Benchmark for C16H20Cl2N4O4 (C2)

Volume. Calculations give 9.55 Å³/atom with r²SCAN+rVV10. Experiment gives 9.96 Å³/atom (180 K, diffraction).